We ran PBE on O6Si2Sn (space group C222, No. 21) (at 4 GPa) and found that its a-axis length is 5.228 Å, its b lattice parameter is 9.296 Å, its unit-cell parameter c is 5.873 Å, its density is 3.152 g/cc, its average nearest-neighbor distance is 1.657 Å and its average of the 4 shortest interatomic distances from the Sn site is 1.929 Å.
When hcp Y (space group P63/mmc) (-1.5% uniaxial strain along [11-20]) is calculated with r2SCAN+rVV10, the DOS within ~0.2 eV of EF is 1.869 states/eV per atom, the average electron speed at the Fermi level is 2.774 10⁵ m/s, the elastic strain energy is 1.632 meV/atom and the stress along the uniaxial loading direction (positive for tension) is -1.025 GPa.
When Ge3La3Sc (space group P-6m2, No. 187) (at 4.5 GPa) is calculated with SevenNet-l3i5 (machine-learned potential) (remark: doubtful: it relaxed to a cell whose proportions differ from the given one's by over 8%), the V/N is 25.8 A^3/atom.
We ran PBE on C5GeSi6 (space group Cm, No. 8) and found that its minimum distance from C to its nearest neighbors is 1.860 Å and its longest center-to-vertex distance in the C coordination polyhedron is 2.018 Å.
We ran PBE on BST 50/50 (BaSrTi2O6) (space group Amm2, No. 38) and found that its a-axis length is 7.913 Å, its b lattice parameter is 5.677 Å, its unit-cell parameter c is 5.709 Å, its density is 5.396 g/cc and its average nearest-neighbor distance is 2.063 Å.
When MoN2V (space group P63/mmc, No. 194) (P-3m1 order with 25% unlike pairs) is calculated with PBEsol, the calculated energy gap is 0.00 eV.
When boron nitride (BN) (space group F-43m, No. 216) is calculated with r2SCAN (remark: without LO-TO splitting), the ω_max(Γ) is 1041 1/cm. In the lab, it shows a highest zone-centre phonon of 1056 cm⁻¹ (zinc blende (cubic), Raman scattering).
When a free-standing 2D crystal of Ge2SbScSe5 (-1% biaxial strain in its plane) is calculated with PBEsol (remark: doubtful), the electron band mass is 0.28 mₑ.
When stannite AZTS is calculated with PET-MAD-S 1.6 (machine-learned potential), the E_f is -0.51 eV/atom.
We ran r2SCAN on CoNi3 (space group R-3m, No. 166) (+3% biaxial strain in the (0001) plane) and found that its net magnetization is 1.00 μ_B/atom. Experiment gives unstrained CoNi3 (Fm-3m) a saturation moment per atom of 0.9 μB (extrapolated to 0 K and infinite field, magnetic induction).
When AlGaIn2N4 (space group P3m1, No. 156) is calculated with PBE, the V/N is 13.6 A^3/atom.
When normal spinel magnesium aluminum oxide is calculated with MACE-MPA-0 (machine-learned potential), the V/N is 9.7 A^3/atom. In the lab, it shows a volume of 9.42 Å³/atom (diffraction).
We ran EAM (force field) on MoTa (space group Cmmm, No. 65) (remark: without LO-TO splitting) and found that its ω_max(Γ) is 224 1/cm.
When AuCoSn8 (space group C222, No. 21) (-2% uniaxial strain along [100]) is calculated with PBEsol, the DOS within ~0.2 eV of EF is 0.395 states/eV per atom, the elastic strain energy is 3.063 meV/atom and the stress along the uniaxial loading direction (positive for tension) is -2.103 GPa.
When AgAu2In (space group Pmm2, No. 25) (+2.4% shear strain between [001] and [100]) is calculated with PBEsol, the DOS within ~0.2 eV of EF is 0.261 states/eV per atom, the average electron speed at the Fermi level is 11.46 10⁵ m/s, the elastic strain energy is 1.082 meV/atom and the σ_shear is 0.917 GPa.
When MnO8Sr3V (space group R3m, No. 160) (+3% biaxial strain in the (0001) plane) is calculated with PET-OMat-S (machine-learned potential), the V/N is 15.1 A^3/atom.
We ran PET-OMat-S (machine-learned potential) on hafnium titanate (HfTiO4) (space group P-4m2, No. 115) and found that its V/N is 10.7 A^3/atom.
When fcc elemental silver is calculated with r2SCAN, the V/N is 17.3 A^3/atom. Experiment gives it a volume of 17.06 Å³/atom (diffraction).
We ran PBEsol on hcp Sc (space group P63/mmc) (at 3 GPa) (remark: without LO-TO splitting) and found that its ω_max(Γ) is 254 1/cm. When Sc (P63/mmc) at ambient pressure is measured, the highest zone-centre phonon is 230.5 cm⁻¹ (inelastic neutron scattering).
We ran HSE06 on Mg2TiGeO6 (space group R3) (-3% biaxial strain in the (0001) plane, other dimensions held) and found that its calculated minimum direct band gap is 5.404 eV.
We ran Stillinger-Weber (force field) on S2Te3Zn5 (space group R3m, No. 160) (-2.25% uniaxial strain along [1-100]) and found that its elastic strain energy is 4.612 meV/atom and its stress along the uniaxial loading direction (positive for tension) is -2.632 GPa.
We ran MACE-MPA-0+D3(BJ) (machine-learned potential) on MoSeTe (space group P63mc, No. 186) and found that its Hill shear modulus is 26.67 GPa, its Hill Young's modulus EH is 67.77 GPa, its elastic modulus C11 is 129.9 GPa, its elastic modulus C12 is 32.75 GPa, its elastic modulus C13 is 21.12 GPa and its elastic modulus C33 is 63.15 GPa.
When ZrO2 (space group Pca21) is calculated with SevenNet-0 (machine-learned potential), the structural energy difference relative to the P21/c form is 23.12 meV/atom.
When InGaP2 (space group Cm) (at 1 GPa) is calculated with PBEsol, the calculated energy gap is 1.09 eV. In experiments on InGaP2 (phase not stated) at ambient pressure, the band gap is 1.8 eV.
When Mn2SbPb (space group P-6m2) (+2% biaxial strain in the (0001) plane) is calculated with PBEsol, the calculated energy gap is 0.00 eV.
When Cl3CuNa2 (space group P-3m1, No. 164) is calculated with WC, the E_f is -1.40 eV/atom.
When AlB3P4 (space group Pmm2) is calculated with PBE+D3(BJ), the density is 2.245 g/cc, the average nearest-neighbor distance is 1.912 Å, the a-axis length is 3.343 Å, the b lattice parameter is 6.790 Å, the unit-cell parameter c is 5.973 Å and the avg. 1NN shell distance (P site) is 1.913 Å.
We ran PBEsol on AlInO3 (space group R3c, No. 161) (+2% biaxial strain in the (0001) plane, other dimensions held) and found that its calculated minimum direct band gap is 1.984 eV.
When GaIn3P4 (space group R3m, No. 160) (+3% uniaxial strain along [0001]) is calculated with MACE-MPA-0 (machine-learned potential), the elastic strain energy is 7.229 meV/atom and the stress along the uniaxial loading direction (positive for tension) is 3.050 GPa.
When hcp Al (space group P63/mmc) is calculated with PBEsol, the density is 2.747 g/cc, the average nearest-neighbor distance is 2.839 Å, the a-axis length is 2.839 Å, the unit-cell parameter c is 4.672 Å and the average of the 12 shortest interatomic distances from the Al site is 2.847 Å. As measured, Al (Fm-3m) has a density of 2.7 g/cm³ (cast).
When AsPPbZn (space group P3m1, No. 156) is calculated with LDA, the V/N is 23.7 A^3/atom.
When GaAlN2 (space group P3m1) (+1.5% uniaxial strain along [1-100]) is calculated with GW (G0W0@PBE), the calculated energy gap is 3.99 eV.